formula, space group, case, expt., functional, result
CrSb2, Pnn2, -3.6% uniaxial strain along [010], "unstrained CrSb2 (orthorhombic marcasite, Pnnm): ordered moment 1.9 μB (for Cr, neutron diffraction)", PBE, DOS near EF (about ±0.4 eV) 0.346 states/eV per atom; maximum site-projected spin moment 2.267 μ_B
Eu₄Ga₁₂Pt, Im3̄m, -, -, PBE+U, volume per atom 20.8 A^3/atom
FeGe₂Li₅O₈, C2, -, -, PBE+U, maximum site-projected spin moment 4.230 μ_B
SSe₇W₄, Cm, (001) in-plane biaxial strain of -1%, -, PET-OMAD-S+D3(BJ) (machine-learned potential), volume per atom 18.3 A^3/atom
arsenic (As), Im3̄m, -, As (amorphous): band gap 1.18 eV (300 K), r2SCAN, theoretical energy gap 0.00 eV
beta-molybdenum disilicide, -, -, "a = 4.642, c = 6.529 Å (hexagonal C40, metastable phase), density 6.29 g/cm³ (C40, hexagonal, X-ray)", PBE, length of lattice vector a 4.614 Å; unit-cell edge length c 6.609 Å; mass density 6.219 g/cm³; mean nearest-neighbour distance 2.569 Å; shortest interatomic distance involving Mo 2.580 Å
Rb3FeV2O8, P-3m1, -, -, r2SCAN, maximum site-projected spin moment 4.150 μ_B
GeHfN₈Si₃Sn, Pm, at p = 4.5 GPa, -, PBE, volume per atom 12.5 A^3/atom